Calculated properties

Within DFT (PBEsol), the (110) surface of Ni2MnIn (Fm-3m) (4.2 Å film) is found to have a workfunction of 4.5 eV.
MgCu<sub>2</sub>SnTe<sub>4</sub> (#111) was studied in PET-OMAD-S (machine-learned potential), where its bulk modulus B equals 46 GPa.
The (110) surface of FeCoAl2 (Fm-3m) (4.0 Å film) was studied in r2SCAN meta-GGA (remark: doubtful), where its workfunction equals 4.5 eV.
The (11-20) face of Sr<sub>2</sub>P (#166) (11.1 Å thin film) was studied in HSE06 hybrid DFT, where its workfunction equals 2.5 eV.
A (101) film of FeAu4 (about 8 Å thick ({551} on the underlying cubic axes), with Hg for the outermost Au) was studied in DFT-LDA, where its workfunction equals 4.5 eV.
The (10-10) face of Cd<sub>6</sub>S<sub>2</sub>Se<sub>3</sub>Te (#157) (19.3 Å thin film) was studied in DFT (PBEsol), where its valence band maximum below the vacuum level equals 5.7 eV.
Within r2SCAN meta-GGA, a molybdenum substitutional on tantalum (Mo<sub>Ta</sub>) in TaZnAl<sub>2</sub> (#123) (1 in every 8 substituted) is found to have a unit-cell parameter a of 3.970 angstrom, a c of 3.846 angstrom, a ⟨d<sub>NN</sub>⟩ (dopant site, 12-fold coordination) of 2.764 angstrom and a relative change in mean atomic volume of -0.576 %.
In the lab, undoped LiNb3O8 (P21/c) shows a band gap of 3.76 eV (powder, diffuse reflectance). A lead substitutional on lithium (Pb<sub>Li</sub>) in LiNb<sub>3</sub>O<sub>8</sub> (#8) (1 in every 4 substituted) was studied in DD-RSH-CAM, where its calculated largest eigenvalue gap in the neighborhood of the Fermi level equals 2.525 eV and its calculated electronic gap between occupied and empty levels equals 0.000 eV.
Cr<sub>3</sub>Pt<sub>5</sub> (#65) was studied in r2SCAN+rVV10, where its V/N equals 15 A^3/atom.
Within HSEsol, the (101) surface of Hf5CuZn4 (P4/mmm) (9.5 Å film) is found to have a workfunction of 4.1 eV.
Ti3CrCuTe8 (R3m) was studied in DFT (PBEsol), where its E<sub>form</sub> equals -0.5 eV/atom.
Within HSE06 hybrid DFT, the (1 0 0) face of Cu<sub>2</sub>InAlSe<sub>4</sub> (#121) (11.3 Å thin film) is found to have a calculated E<sub>g</sub>^dir of 1.372 eV.
A lead substitutional on germanium (Pb<sub>Ge</sub>) in CaB<sub>2</sub>GeO<sub>6</sub> (#148) (1 in every 4 substituted) was studied in r2SCAN meta-GGA, where its unit-cell parameter a equals 4.763 angstrom, its c equals 15.92 angstrom, its ⟨d<sub>NN</sub>⟩ (dopant site, 6-fold coordination) equals 2.130 angstrom and its relative change in mean atomic volume equals 4.212 %.
The (110) surface of Sr3CaS4 (P4/mmm) (5.9 Å film) was studied in r2SCAN meta-GGA, where its calculated energy gap equals 3.2 eV.
A neutral hydrogen vacancy defect (Vac<sub>H</sub>) in CsRbHOCl (#8) (30-atom supercell) was studied in DFT (PBEsol), where its total spin magnetic moment of the cell equals 1 Bohr magnetons and its largest local spin magnetic moment μ<sub>spin</sub> equals 0.911 Bohr magnetons.
Within AM05, the (10-11) surface of Au2Sn3 (R-3c) (11.7 Å film) (remark: doubtful: it includes the strain energy of another functional's geometry) is found to have an E<sub>surf</sub> of 0.5 J/m².